DFT results

GaAl3As2Sb2 in P-4m2, Si substituting for Ga, 1 in 4 / HSE06 hybrid DFT / theoretical largest spacing between adjacent energy levels near the Fermi level 1.268 eV / theoretical HOMO-LUMO gap 0.000 eV
Pd$_{4}$Pt$_{2}$GeSi$_{2}$ in #1, neutral Si vacancy (site 2 of 2), 27-atom cell / r2SCAN meta-GGA / average outward relaxation of the first-neighbor shell around the defect -0.023 Å / max. displacement of host atoms 0.776 Å
Nb$_{5}$Ta$_{4}$Ti in #123 / r2SCAN meta-GGA / near-Fermi-level density of states (DOS, window half-width ≈ 0.2 eV) 1.540 states/eV per atom
bridgmanite (MgSiO3) in Pnma, As substituting for O (4-fold site), 1 in 24 / r2SCAN+D3(BJ) / total spin moment m$_{s}$ of the cell 1 Bohr magnetons / maximum local spin moment 0.260 Bohr magnetons
Sn$_{4}$CuAu$_{2}$Co(11$\bar{2}$0) slab in #156, 6.2 Å film / r2SCAN+rVV10 / work function Φ 4.48 eV
La2SbSe in R-3m, (11-20) surface, 11.1 Å film / r2SCAN meta-GGA / nearest-neighbor distance averaged over all atoms 3.055 Å / film thickness (nucleus to nucleus) 9.316 Å / minimum distance between any two atoms 2.957 Å
AlAgZr, (100)-oriented slab, about 11 Å thick, with Pd for the outermost Ag / HISS / theoretical band gap 0.00 eV
GaCoTaLi in #216 / DFT-LDA / theoretical largest spacing between adjacent energy levels near the Fermi level 1.034 eV / theoretical HOMO-LUMO gap 1.034 eV
PdLa in #62, Zr substituting for La, 25% Zr / r2SCAN meta-GGA / unit cell dimension a 7.194 Å / b 4.711 Å / cell parameter along the c axis 5.618 Å / average distance from the dopant site to its 7 nearest neighbors 2.884 Å / ΔV/V (per-atom volumes) -6.939 %
Al$_{6}$PdCa in #123, Cu substituting for Pd, 1 in 4 / MACE-MPA-0 (machine-learned potential) / substitution energy E$_{sub}$ 1.47 eV
Al$_{2}$Cu$_{2}$Ni in #160, Ga substituting for Al (next to 6 Al and 6 Cu), 1 in 14 / r2SCAN+rVV10 / substitution energy E$_{sub}$ 0.17 eV
Al$_{6}$Ni$_{4}$CoRh in #25, neutral Ni vacancy (site 4 of 4), 24-atom cell, from the pure elements / DFT-LDA (remark: doubtful: it includes the strain energy of another functional's geometry) / ΔE$_{f}$ 1.16 eV
Y$_{5}$SiSe$_{5}$ in #12 / DFT-LDA (remark: doubtful: it includes the strain energy of another functional's geometry) / E$_{form}$ -1.78 eV atom⁻¹
CoCu2In3 in C2/m / HSE06 hybrid DFT / near-Fermi-level density of states (DOS, window half-width ≈ 0.4 eV) 0.279 states/eV per atom
CaSc4Zn5 in P4/mmm / BEEF-vdW / near-Fermi-level density of states (DOS, window half-width ≈ 0.2 eV) 0.868 states/eV per atom
AlZnAsS(11$\bar{2}$0) slab in #160, 7.8 Å film / DFT-LDA / EA 3.71 eV
AuIrV$_{5}$Nb in #25 / r2SCAN meta-GGA / mean interatomic distance between niobium and its 14 nearest neighbouring atoms 2.840 Å
NbTiC in #160, neutral Ti interstitial, 24-atom cell, from the pure elements / DFT (PBEsol) / ΔE$_{f}$ 4.46 eV
Zn2BiVO6 in P-1, P substituting for O (site 1 of 6), 1 in 24 / r2SCAN+D3(BJ)-ATM (remark: doubtful) / theoretical largest spacing between adjacent energy levels near the Fermi level 0.972 eV; vs observed: undoped Zn2BiVO6 (P-1): band gap = 2.4 eV (powder, diffuse reflectance)
Ga$_{5}$N$_{2}$As$_{2}$Sb(11$\bar{2}$0) slab in #160, 5.6 Å film / TM (remark: doubtful: it includes the strain energy of another functional's geometry) / γ$_{surf}$ 0.45 J/m²
GdS$_{2}$ in #14 / HSE06 hybrid DFT / magnetic moment per atom 2.33 μB/atom
MoTaSe$_{4}$ in #8, atomically thin sheet, 1 layer / r2SCAN+D3(BJ) / cleaving energy 0.47 J/m²
MoV$_{2}$HfO$_{10}$ in #31, In substituting for Hf, 1 in 4 / MS0 / total spin moment m$_{s}$ of the cell 1 Bohr magnetons / maximum local spin moment 0.458 Bohr magnetons
Ga$_{2}$Au$_{2}$Sr in #67, Ge substituting for Ga (5-fold site), 1 in 12 / r2SCAN meta-GGA / unit cell dimension a 6.338 Å / b 6.397 Å / cell parameter along the c axis 10.53 Å / average distance from the dopant site to its 5 nearest neighbors 2.626 Å / ΔV/V (per-atom volumes) -0.043 %